Within DFT (r2SCAN), AlB2-type NbB₂ is found to have a formation energy from the elements of -0.76 eV/atom. Measurements on NbB2 (P6/mmm) find a formation enthalpy of -180 kJ/mol (give or take 0.016, one of five measurements, from −0.60 to −0.85 eV, at 298 K).
Within hybrid DFT (HSE06), Sc₂AlGaN₄ (Pm, monoclinic) (2 + 2 superlattice) is found to have a threshold energy for strong absorption (10 per micrometer) of 4.806 eV, a power reflection coefficient at 589 nm of 17.82 %, a real part of the complex refractive index at 589 nm of 2.461, an absorption index k at 589 nm of 0.000, a real part of the complex refractive index at 193 nm of 3.240 and an absorption index k at 193 nm of 1.687.